Calculated properties

- monoclinic Mn2SiO6 (C2/m): r²SCAN+U bulk elastic modulus 208 GPa
- triclinic Ca4HfAs4 (P-1): r2SCAN crystallographic density D_x 4.54 g/cm^3, energy relative to competing phases 44 meV/atom, cohesive energy 4.23 eV per atom, density of states at the Fermi energy 0.02 per eV per atom
- tetragonal Be8SiC5 (I-4m2): HSE06 calculated energy band gap 1.71 eV
- monoclinic SrFeVO5 (C2/c): r²SCAN+U volume per atom 13.1 Å³ per atom
- La2AlWN5 (P21/c): r2SCAN net spin moment 0.00 μB per atom
- orthorhombic BaTmFe2O5 (Pmma), couplings: orders-hse06, transition: Néel, kelvin: 300: HSE06 fit to orders, Monte Carlo (remark: classical, and 581 K with the quantum factor) Néel temperature T_N from a fit to HSE06 energies of magnetic orderings 404 K
- Fe4CoPd6Pt7 (Amm2): r²SCAN with spin-orbit coupling in second variation μ_orb of the most magnetic atom (r2SCAN) 0.059 μB
- trigonal Mn3FeTe6 (P-31c), (2-1-12) facet: r2SCAN surface energy per unit area 0.26 J/m2
- Zn2TiMoN4 (P63mc): r2SCAN volume per atom 10.5 Å³ per atom
- orthorhombic MgSnN2: HSEsol calculated direct band gap 2.34 eV, crystallographic density D_x 5.22 g/cm^3, energy relative to competing phases -92 meV/atom; vs measured: MgSnN2 (alloy, Fm-3m): band gap 2.3 eV
- orthorhombic Ag2AlSn3Ge3 (Pmma): r2SCAN crystallographic density D_x 6.17 g/cm^3, energy relative to competing phases 60 meV/atom, cohesive energy 3.38 eV per atom, density of states at the Fermi energy 0.14 per eV per atom
- orthorhombic MgRu2Te5 (Pmn21): r²SCAN+rVV10 crystallographic density D_x 7.63 g/cm^3, energy relative to competing phases 50 meV/atom, cohesive energy 3.98 eV per atom